HgCaO2 (C2/m); PBEsol; bulk modulus: 75 GPa
TiV2C2 (R-3m); MACE-MPA-0 (machine-learned potential); bulk modulus: 263 GPa
AuCs5Br4 (I4/mmm); MACE-MPA-0 (machine-learned potential); bulk modulus: 9 GPa
wurtzite CdTe (P63mc); PBEsol; bulk modulus: 42 GPa [expt.: CdTe (zincblende, F-43m): bulk modulus 42 GPa (powder, high-pressure XRD)]
Lu4Y4C3N (C2/m); PET-MAD-S 1.6 (machine-learned potential); bulk modulus: 58 GPa
In3Al2LiS4Se4 (P-4); PET-OMAD-S (machine-learned potential); bulk modulus: 30 GPa
Pd4SiP (I41/amd); PET-MAD-S 1.6 (machine-learned potential); bulk modulus: 139 GPa
NiPtAl (Pnma); PBEsol; bulk modulus: 207 GPa
InAu4Sr (F-43m); BEEF-vdW; bulk modulus: 64 GPa
PbCd3Se2S2 (Cm); HSE06; bulk modulus: 31 GPa
WVO4 (P-421m); PBEsol; bulk modulus: 280 GPa
Nb3KRb2O9 (P3m1); PBEsol; bulk modulus: 113 GPa
NbTiSi4 (C2/m); PET-OMAD-S (machine-learned potential); bulk modulus: 144 GPa
La6CN2O3 (C2/m); PBEsol; bulk modulus: 129 GPa
Ta2RuSi2 (C2/m); SevenNet-l3i5 (machine-learned potential); bulk modulus: 213 GPa
V2Zn2MgO8 (C2/m); PBEsol; bulk modulus: 127 GPa
VTi2Hf2N5 (R-3m); PBEsol; bulk modulus: 293 GPa
Mn4CoTe6 (R-3); PET-OMat-S (machine-learned potential); bulk modulus: 34 GPa
PtHf3S8 (P2/m); rVV10; bulk modulus: 38 GPa
K2CuSb (Cmcm); r²SCAN; bulk modulus: 20 GPa
MnLiCl3 (R-3); LDA; bulk modulus: 41 GPa
Ru5Ni2Pt (Cm); MACE-MPA-0 (machine-learned potential); bulk modulus: 277 GPa
Sc2ZrCoCu2Al3 (Amm2); PBEsol; bulk modulus: 117 GPa
WHfC (P31m); HSE06; bulk modulus: 266 GPa